With SevenNet-l3i5 (machine-learned potential), we obtain for VMnAsSb (space group P3m1) a bulk modulus of 85 GPa. Calculations on cubic BiK3 (space group Fm-3m) with B3LYP yield a computed smallest direct gap of 1.184 eV. With PBE, we obtain for a two-dimensional crystal of Hf4SeS3Te4 (biaxially strained in plane by -2%) a density of states within about 0.2 eV of the Fermi level of 0.245 states/eV per atom. Calculations on TiHfPb2O6 (space group R3m) with PBEsol yield an energy of formation of -2.53 eV/atom. Calculations on InNaO2 (space group R-3m) with PBEsol yield a lowest optical phonon at the zone centre (negative if imaginary) of -113.8 cm⁻¹. With PBE, we obtain for Ga2CdZn2GeO8 (space group Cm) (-1.5% [010] uniaxial strain) a lattice constant a of 17.73 Å, a lattice constant b of 3.151 Å, a lattice constant c of 5.853 Å, a density of 5.940 g/cm³, a mean distance to the nearest neighbour of 1.969 Å and a shortest distance from Ga to its first shell of neighbours of 1.861 Å. Calculations on ordered Zr0.5Ti0.5Si2 (space group F222) (+1.6% [010] uniaxial strain) with PBE yield a density of states within about 0.2 eV of the Fermi level of 0.361 states/eV per atom, an energy relative to the unstrained cell of 2.907 meV/atom and a uniaxial stress, positive in tension of 4.005 GPa. Calculations on Ni2PtFe (space group P-6m2) (-1.2% [1-100] uniaxial strain) with MACE-MPA-0 (machine-learned potential) yield a volume of 12.7 Å³/atom. With SevenNet-l3i5 (machine-learned potential), we obtain for CoCu3 (space group Fm-3m) (remark: not the ground state) a volume of 11.5 Å³/atom. With GFN1-xTB (tight binding), we obtain for ordered Sn0.2Si0.8C (space group R3m) (ε_biax = -1% in the (10-10) plane) a computed band gap of 1.62 eV. With PBE0, we obtain for FeSi-type RuSi (space group P213) (remark: doubtful: the step to a band edge, which was taken from another method's bands, may not hold here) a computed smallest direct gap of 1.526 eV. Experiment gives it a band gap of 0.26 eV (electrical transport). With PBE+D3(BJ), we obtain for ordered SnS0.5Se1.5 (space group P-3m1) (at 1.5 GPa) a mean electron mass of 0.25 m_e. Calculations on PtZrP2Cl2 (space group Pm) with HSE06@PBE yield a computed smallest direct gap of 0.533 eV. With PBEsol+D4, we obtain for In2Zn3O6 (space group P3m1) a volume of 12.6 Å³/atom. With r2SCAN, we obtain for Sn3TiS4Se4 (space group C2/m) a volume of 24.5 Å³/atom. Calculations on Sn2Fe3La (space group P6/mmm) (ε_biax = +1.6% in the (0001) plane) with PBE yield a volume of 20.0 Å³/atom.